PBEsol+D3(BJ) gives Mg₂SnSiO₆ (R3, #146) a B0 of 174 GPa.

GGA-PBEsol gives Ga₃P₂As (P3m1, #156) a B0 of 80 GPa.

GGA-PBE predicts that gallium(III) arsenide (P6₃/mmc, #194) has a B0 of 69 GPa. Experimentally, GaAs (zincblende, F-43m) has a bulk modulus of 74.8 GPa.

MACE-MPA-0+D3(BJ) (machine-learned potential) gives InNa₂AgO₂ (I4mm, #107) a B0 of 41 GPa.

PBE+D3(BJ) gives Ge3S4Se2 (P-3m1) a B0 of 40 GPa.

PET-OMat-S (machine-learned potential) predicts that WMoN2 (P-3m1) has a B0 of 351 GPa.

MACE-MPA-0 (machine-learned potential) gives Hf₂SnSiO₈ (I4̄m2, #119) a B0 of 198 GPa.

GGA-PBEsol gives rocksalt scandium antimonide (Fm3̄m, #225) a B0 of 75 GPa. Measurements on it find a bulk modulus of 58 GPa (powder, synchrotron X-ray diffraction under pressure).

DFT-LDA predicts that fcc elemental silver has a B0 of 140 GPa. Measurements on it find a bulk modulus of 100.7 GPa (298 K, isothermal).

GGA-PBEsol predicts that BC8 germanium has a B0 of 65 GPa. When Ge (phase not stated) is measured, the bulk modulus is 77 GPa (powder, from equation-of-state fit, energy-dispersive X-ray diffraction).

PET-OMat-S (machine-learned potential) predicts that Sc6C5N (C2/m) has a B0 of 171 GPa.

DFT-LDA gives cubic indium(III) phosphide (F4̄3m, #216) a B0 of 71 GPa. As measured, it has a bulk modulus of 71 GPa (from measured elastic constants).

SevenNet-l3i5 (machine-learned potential) gives ordered Sc₀.₅In₀.₅N (C2/m, #12) a B0 of 179 GPa.

DFT-LDA gives zirconium ditelluride (P3̄m1, #164) a B0 of 38 GPa.

PET-OMat-S+D3(BJ) (machine-learned potential) predicts that Bi₂In₄SeTe₈ (Cm, #8) has a B0 of 36 GPa.

GGA-PBEsol predicts that Hg₂MgS₂Se (I4̄m2, #119) has a B0 of 56 GPa.